DFT results

With rigid-ion Morse (force field), we obtain for rhombohedral SnZn2SiO6 [R3, #146] an elastic stiffness c44 of 88.92 GPa.

Calculations on tetragonal GaIn2PAs2 [I-4m2, #119] with PET-OMat-S+D3(BJ) (machine-learned potential) yield an elastic stiffness c44 of 38.61 GPa, a ν_VRH of 0.298, an estimated Vickers hardness (empirical correlation) of 4.309 GPa, a polycrystalline longitudinal elastic wave velocity v_l of 4.379 km s⁻¹, a S-wave velocity of the polycrystalline material of 2.347 km s⁻¹ and a Debye temperature derived from elastic moduli of 264.6 K.

As measured, Ru (P63/mmc) has a C44 of 189.2 GPa (hexagonal, single crystal, 293 K, ultrasonic), a Poisson's ratio of 0.25 (hcp), a longitudinal speed of sound of 6534 m/s (hcp), a transverse speed of sound of 3.93 km/s (single crystal, 295 K) and a Debye temperature of 580 K (A3). Calculations on hcp Ru [P6_3/mmc, #194] with EAM (force field) yield an elastic stiffness c44 of 199.8 GPa, a ν_VRH of 0.316, a polycrystalline longitudinal elastic wave velocity v_l of 7.611 km s⁻¹, a S-wave velocity of the polycrystalline material of 3.946 km s⁻¹ and a Debye temperature derived from elastic moduli of 551.1 K.

With PET-OMat-S (machine-learned potential), we obtain for rhombohedral GaAlS3 [R3c, #161] an elastic stiffness c44 of 27.95 GPa, a ν_VRH of 0.315, a polycrystalline longitudinal elastic wave velocity v_l of 6.283 km s⁻¹, a S-wave velocity of the polycrystalline material of 3.267 km s⁻¹ and a Debye temperature derived from elastic moduli of 414.4 K.